Calculated properties

Compound  Space group  System  measured  Method  Result
calcium titanium antimonide CaTiSb2  R3m  -  -  r2SCAN  lattice parameter along the a axis 4.100 Å; c-axis length 22.02 Å; ρ 5.150 g/cm^3; mean NN distance 2.903 Å; smallest interatomic separation 2.803 Å
intermetallic MnCo2Sn  Fm-3m  substitutional Fe on the Co site, substituted fraction x = 1/16  -  PBEsol  lattice parameter along the a axis 5.898 Å; average nearest-neighbor distance at the 8-coordinate dopant site 2.548 Å; ΔV/V (per-atom volumes) -0.129 %
Pt2SSe2Te  Cm  -  -  r2SCAN+D3(BJ)  lattice parameter along the a axis 12.30 Å; length of lattice vector b 3.761 Å; c-axis length 12.70 Å
thallium aluminum fluoride TlAlF4  C2/c  -  b = 5.074 Å (neutron powder diffraction, on the paper's own axes)  r2SCAN  lattice parameter along the a axis 13.59 Å; length of lattice vector b 5.070 Å; c-axis length 5.096 Å